First-principles data

Formula; Space group; Case; experimental value; Theory; Remark; Result
CuLaPd; P-6m2, hexagonal; -; -; r2SCAN; -; volume 22 Å³ per atom
MoO6Sb2; P-1, triclinic; -; -; the study of doping limits (r2SCAN, against HSE06's band edges); -; n-type doping limit below the conduction-band bottom -0.32 eV
Ba2CdTe3; Pnma, orthorhombic; -; -; HSE06; -; "complexity factor of the holes in HSE06 0.9; hole mass in HSE06, in the lightest direction 0.46 mₑ; hole mass in HSE06, in the heaviest direction 1.37 mₑ; least vertical distance from the holes' band to the next, near its edge, in HSE06 0.09 eV; assured complexity factor of the holes in HSE06 0.9; assured density-of-states mass of the holes in HSE06 0.61 mₑ"
CsLi2P; Pmmn, orthorhombic; -; -; G0W0 with spin-orbit coupling; -; calculated band gap 2.1 eV
Co5Ti6; Cmmm, orthorhombic; -; -; r2SCAN; -; net magnetic moment 0.2 μB per atom
As3Mg4NaO12; I-42d, tetragonal; -; volume = 11.18 Å³/atom (293 K, diffraction); r2SCAN+rVV10; -; volume 11 Å³ per atom
GaPSZn; R3m, rhombohedral; -; -; r2SCAN; -; volume 20 Å³ per atom
Br6Li3Lu; C2, monoclinic; -; -; r2SCAN; -; bulk modulus 17 GPa
GeMgO3 ilmenite; -; neutral vacancy on the O sublattice (VO); -; HSE06; -; change of the net moment by a vacancy 0.00 μB
La2O9SiSn2; C2/m, monoclinic; -; -; an optimally tuned hybrid with spin-orbit coupling; -; calculated band gap 5.9 eV
K2S3Si; P-1, triclinic; -; -; HSE06; -; formation energy -1.2 eV per atom
O4SeTe; Ima2, orthorhombic; Ga substitutional on Te (GaTe); -; the study of a defect (r2SCAN, against HSE06's band edges); -; "defect's formation energy in mid-gap, under the growth that favours it 0.57 eV; defect's formation energy in mid-gap on its cheapest site, under the growth that favours it 0.57 eV"
SrCo2(AsO4)2; P-1; -; -; r2SCAN+U; -; "shear modulus 36 GPa; Young's modulus 92 GPa"
CaCo3O12V4; P1, triclinic; -; -; r2SCAN+U; -; formation energy -2.2 eV per atom
BO3Y; Pnma, orthorhombic; (101) face; -; r2SCAN+rVV10; -; ionization potential 6.4 eV
CaCu5-type Ni5Y; -; -; density = 7.76 g/cm³ (CaCu5 type, X-ray density from lattice constants); r2SCAN; -; "density 7.99 g/cm³; energy above competing phases -29 meV/atom; cohesive energy 4.86 eV/atom; states at Fermi level 0.72 per eV per atom"
PdS3Si; C2/m, monoclinic; -; -; r2SCAN+rVV10; -; "shear modulus 13 GPa; Young's modulus 34 GPa"
scheelite-type BaO4W; -; -; bulk modulus = 57 GPa; HSE06; -; "bulk modulus in HSE06 59 GPa; shear modulus in HSE06 26 GPa; Young's modulus in HSE06 67 GPa"
Ba3Hg8Sn3; Immm, orthorhombic; (123) face; -; r2SCAN; on (123), N next to Ba and Hg, H to Ba and Sn; energy of NH3's fragments side by side in r2SCAN 0.09 eV
Co2Nb2O8Sr; I41/acd, tetragonal; -; -; r2SCAN+U; -; formation energy -2.5 eV per atom
Cu8MoO32V7; P1, triclinic; -; -; r2SCAN+U+rVV10; -; bulk modulus 92 GPa
F4FeRb; P4/mmm, tetragonal; (001) face; -; the study of adsorption in HSE06 (starting from r2SCAN's structures); -; adsorption energy of CO by HSE06 -0.07 eV
CuC6O4N6H4; C2/m, monoclinic; -; -; r2SCAN+rVV10; -; formation energy 0.0 eV per atom
InNi2Tm2; Cmmm, orthorhombic; (111) face, sites: 2; -; RPA, on RPBE's structures; -; adsorption energy of CO in the RPA -1.24 eV
linnaeite (Co3S4); -; -; -; BEEF-vdW; -; "largest atomic moment 1.49 μB; magnetisation 0.00 T; lead of parallel spins over the best other order -87 meV per magnetic atom"
As2Ge3P; C2/m, monoclinic; -; -; r2SCAN; -; "density 4.54 g/cm³; energy above competing phases 5 meV/atom; cohesive energy 3.50 eV/atom"
Ag2CdSSe3Sn; Pc, monoclinic; -; -; r2SCAN+rVV10; -; calculated band gap 0.6 eV
As2CuO6; C2/m, monoclinic; -; -; HSE06; -; "calculated least direct gap 3.67 eV; density 5.74 g/cm³; energy above competing phases 0 meV/atom"
Ge5Te6; R-3m, rhombohedral; -; -; r2SCAN+rVV10; -; "density 6.29 g/cm³; energy above competing phases 24 meV/atom; cohesive energy 3.23 eV/atom; states at Fermi level 0.51 per eV per atom"
Mg3O4Sr; Pm-3m, cubic; -; -; EOM-CCSD; -; "mean energy of the F centre's absorption band by EOM-CCSD 4.17 eV; photon energy of the lowest part of the F centre's band by EOM-CCSD 4.17 eV; splitting of the F centre's band by EOM-CCSD 0.00 eV"
HoInPt; P-62m, hexagonal; -; -; r2SCAN; -; volume 21 Å³ per atom
AsBeKO4; I-4, tetragonal; (100) face; -; r2SCAN; -; surface energy 0.6 J/m²